{"formula": "rhombohedral Li3 S1 Sb1 Te3", "sg": "R3m, rhombohedral", "xc": "SevenNet-l3i5 (machine-learned potential)", "shear modulus (Hill average) [GPa]": 5.20, "Young's modulus (Hill average) [GPa]": 13.52, "elastic constant C11 [GPa]": 16.81, "elastic constant C12 [GPa]": 9.51, "elastic constant C13 [GPa]": 6.99, "elastic constant C33 [GPa]": 21.18}
{"formula": "rhombohedral Br1 P1 Rb1 Sc1", "sg": "R3m, rhombohedral", "xc": "DFT-PBE", "shear modulus (Hill average) [GPa]": 16.57, "Young's modulus (Hill average) [GPa]": 42.50, "elastic constant C11 [GPa]": 56.94, "elastic constant C12 [GPa]": 24.85, "elastic constant C13 [GPa]": 17.19}
{"formula": "tetragonal As1 Ta1", "sg": "I4₁md, tetragonal", "xc": "PET-MAD-S 1.6 (machine-learned potential)", "shear modulus (Hill average) [GPa]": 92.10, "Young's modulus (Hill average) [GPa]": 229.5, "elastic constant C11 [GPa]": 277.7, "elastic constant C12 [GPa]": 107.4, "elastic constant C13 [GPa]": 96.07, "elastic constant C33 [GPa]": 214.7}
{"formula": "monoclinic Nb1 O8 Ta1 Y2", "sg": "C2, monoclinic", "xc": "MACE-MPA-0 (machine-learned potential)", "shear modulus (Hill average) [GPa]": 62.74, "Young's modulus (Hill average) [GPa]": 164.0, "Poisson's ratio (Hill average)": 0.307, "longitudinal speed of sound in a polycrystal [km/s]": 5.982, "transverse speed of sound in a polycrystal [km/s]": 3.158, "elastic Debye temperature [K]": 449.9}
{"formula": "tetragonal ordered Mg₀.₅Zn₀.₅Ag₃", "sg": "P4/mmm, tetragonal", "xc": "PET-OMAD-S (machine-learned potential)", "shear modulus (Hill average) [GPa]": 37.76, "Young's modulus (Hill average) [GPa]": 100.6, "elastic constant C11 [GPa]": 133.1, "elastic constant C12 [GPa]": 83.21, "elastic constant C13 [GPa]": 84.62, "elastic constant C33 [GPa]": 131.4}
{"formula": "BiF3", "sg": "Pm-3m", "xc": "PET-OMAD-S (machine-learned potential)", "shear modulus (Hill average) [GPa]": 22.30, "Young's modulus (Hill average) [GPa]": 60.01, "elastic constant C11 [GPa]": 170.1, "elastic constant C12 [GPa]": 12.18, "elastic constant C44 [GPa]": 5.95, "Poisson's ratio (Hill average)": 0.346}
{"formula": "tetragonal Ag1 Ga1 S2", "sg": "I4̄2d, tetragonal", "case": "in the unit cell of AgGaSe₂", "xc": "DFT-PBEsol", "shear modulus (Hill average) [GPa]": 23.15, "Young's modulus (Hill average) [GPa]": 55.84, "elastic constant C11 [GPa]": 53.76, "elastic constant C12 [GPa]": 19.52, "elastic constant C13 [GPa]": 21.37, "experimental value": "unstrained Ag1 Ga1 S2 (I-42d): shear modulus 19 GPa, Young's modulus 52 GPa; unstrained Ag1 Ga1 S2 (chalcopyrite, I-42d): C11 87.9 GPa (Brillouin scattering), C12 58.4 GPa (Brillouin scattering); unstrained Ag1 Ga1 S2 (tetragonal, I-42d): C13 59.2 GPa (single crystal, 298 K)"}
{"formula": "double perovskite Cs2AgInF6", "sg": "Fm-3m", "xc": "DFT-PBE", "shear modulus (Hill average) [GPa]": 13.51, "Young's modulus (Hill average) [GPa]": 36.41, "elastic constant C11 [GPa]": 58.96, "elastic constant C12 [GPa]": 30.00, "elastic constant C44 [GPa]": 12.91}
{"formula": "GaBPSb", "sg": "R3m", "xc": "MACE-MPA-0 (machine-learned potential)", "shear modulus (Hill average) [GPa]": 18.77, "Young's modulus (Hill average) [GPa]": 50.34, "elastic constant C11 [GPa]": 134.6, "elastic constant C12 [GPa]": 70.18, "elastic constant C13 [GPa]": 19.28, "elastic constant C33 [GPa]": 56.87}
{"formula": "Al4PAs2Sb", "sg": "Pmm2", "xc": "PET-OMat-S (machine-learned potential)", "shear modulus (Hill average) [GPa]": 37.96, "Young's modulus (Hill average) [GPa]": 95.28, "Poisson's ratio (Hill average)": 0.255, "Vickers hardness (empirical estimate) [GPa]": 5.732, "longitudinal speed of sound in a polycrystal [km/s]": 5.739, "transverse speed of sound in a polycrystal [km/s]": 3.291}
{"formula": "orthorhombic Fe1 I1 Sb1", "sg": "Pmn2₁, orthorhombic", "xc": "PBEsol+U", "shear modulus (Hill average) [GPa]": 55.74, "Young's modulus (Hill average) [GPa]": 133.0, "Poisson's ratio (Hill average)": 0.193, "longitudinal speed of sound in a polycrystal [km/s]": 4.327, "transverse speed of sound in a polycrystal [km/s]": 2.668}
{"formula": "hexagonal Al1 In1 O7 Zn4", "sg": "P6₃/mmc, hexagonal", "xc": "SevenNet-0 (machine-learned potential)", "shear modulus (Hill average) [GPa]": 46.59, "Young's modulus (Hill average) [GPa]": 126.5, "elastic constant C11 [GPa]": 208.2, "elastic constant C12 [GPa]": 122.4, "elastic constant C13 [GPa]": 106.0, "elastic constant C33 [GPa]": 247.3}
{"formula": "rhombohedral ordered Si₀.₅Sn₀.₅", "sg": "R3̄m, rhombohedral", "xc": "DFT-PBE", "shear modulus (Hill average) [GPa]": 36.51, "Young's modulus (Hill average) [GPa]": 89.61, "elastic constant C11 [GPa]": 110.3, "elastic constant C12 [GPa]": 31.06, "elastic constant C13 [GPa]": 23.47}
{"formula": "orthorhombic Hf1 O8 Si2 Sn1", "sg": "Pmmm, orthorhombic", "xc": "MACE-MPA-0 (machine-learned potential)", "shear modulus (Hill average) [GPa]": 110.9, "Young's modulus (Hill average) [GPa]": 283.6}
{"formula": "hexagonal Br2 Cs3 I1", "sg": "P6̄m2, hexagonal", "xc": "PET-MAD-S 1.6 (machine-learned potential)", "shear modulus (Hill average) [GPa]": 4.37, "Young's modulus (Hill average) [GPa]": 11.50, "elastic constant C11 [GPa]": 12.93, "elastic constant C12 [GPa]": 8.35, "elastic constant C13 [GPa]": 7.91, "elastic constant C33 [GPa]": 21.81}
{"formula": "tetragonal Sn", "sg": "I4/mmm, tetragonal", "xc": "GFN1-xTB (tight binding)", "shear modulus (Hill average) [GPa]": 11.02, "Young's modulus (Hill average) [GPa]": 30.87, "elastic constant C11 [GPa]": 58.35, "elastic constant C12 [GPa]": 42.42, "elastic constant C13 [GPa]": 46.75, "elastic constant C33 [GPa]": 88.67, "experimental value": "Sn (I41/amd): shear modulus 17.2 GPa, Young's modulus 44.3 GPa (298 K)"}
{"formula": "CeB5C", "sg": "P4mm", "xc": "MACE-MPA-0 (machine-learned potential)", "shear modulus (Hill average) [GPa]": 103.5, "Young's modulus (Hill average) [GPa]": 267.5, "elastic constant C11 [GPa]": 445.1, "elastic constant C12 [GPa]": 113.0, "elastic constant C13 [GPa]": 84.62, "elastic constant C33 [GPa]": 475.8}
{"formula": "Al3Ga3WO12", "sg": "R3", "xc": "PET-OMAD-S (machine-learned potential)", "shear modulus (Hill average) [GPa]": 98.30, "Young's modulus (Hill average) [GPa]": 255.6, "elastic constant C11 [GPa]": 335.4, "elastic constant C12 [GPa]": 134.7, "elastic constant C13 [GPa]": 164.0, "elastic constant C33 [GPa]": 324.8}
{"formula": "trigonal Nb1 O6 Ti1 Zr1", "sg": "P3m1, trigonal", "xc": "SevenNet-0 (machine-learned potential)", "shear modulus (Hill average) [GPa]": 84.48, "Young's modulus (Hill average) [GPa]": 223.6, "elastic constant C11 [GPa]": 326.1, "elastic constant C12 [GPa]": 147.3, "elastic constant C13 [GPa]": 171.2, "elastic constant C33 [GPa]": 272.5}
{"formula": "cubic perovskite KPbBr3", "sg": "Pm-3m", "xc": "DFT-PBEsol", "shear modulus (Hill average) [GPa]": 7.72, "Young's modulus (Hill average) [GPa]": 20.70, "elastic constant C11 [GPa]": 53.00, "elastic constant C12 [GPa]": 5.85, "elastic constant C44 [GPa]": 2.81}
{"formula": "diamond-cubic Ge", "sg": "Fd3̄m, cubic", "xc": "GFN1-xTB (tight binding)", "shear modulus (Hill average) [GPa]": 32.58, "Young's modulus (Hill average) [GPa]": 84.52, "elastic constant C11 [GPa]": 103.7, "elastic constant C12 [GPa]": 52.20, "elastic constant C44 [GPa]": 38.12, "Poisson's ratio (Hill average)": 0.297, "experimental value": "shear modulus 54.8 GPa, Young's modulus 128 GPa, C11 128.4 GPa (single crystal), C12 48 GPa (cubic, single crystal, 298 K), C44 67.1 GPa (diamond structure), Poisson's ratio 0.28"}
{"formula": "w-AlN", "case": "in the unit cell of GaN", "xc": "revPBE+D3(BJ)", "shear modulus (Hill average) [GPa]": 117.1, "Young's modulus (Hill average) [GPa]": 264.5, "elastic constant C11 [GPa]": 294.1, "elastic constant C12 [GPa]": 52.27, "elastic constant C13 [GPa]": 23.38, "experimental value": "unstrained AlN (P63mc): shear modulus 130 GPa, Young's modulus 320 GPa (295 K, ultrasonic pulse-echo overlap), C12 149 GPa, C13 99 GPa; unstrained AlN (hexagonal, P63mc): C11 390 GPa (single crystal, extracted by fitting measured SAW data, surface acoustic wave velocities)"}
{"formula": "cubic C1 Re3 Sn1", "sg": "Pm3̄m, cubic", "xc": "PET-OMat-S (machine-learned potential)", "shear modulus (Hill average) [GPa]": 66.91, "Young's modulus (Hill average) [GPa]": 185.7, "elastic constant C11 [GPa]": 472.9, "elastic constant C12 [GPa]": 177.2, "elastic constant C44 [GPa]": 36.79, "Poisson's ratio (Hill average)": 0.388}
{"formula": "trigonal As3 B2 Ga1", "sg": "P3m1, trigonal", "xc": "DFT-PBEsol", "shear modulus (Hill average) [GPa]": 73.04, "Young's modulus (Hill average) [GPa]": 177.4, "elastic constant C11 [GPa]": 197.6, "elastic constant C12 [GPa]": 48.04, "elastic constant C13 [GPa]": 47.85, "elastic constant C33 [GPa]": 255.2}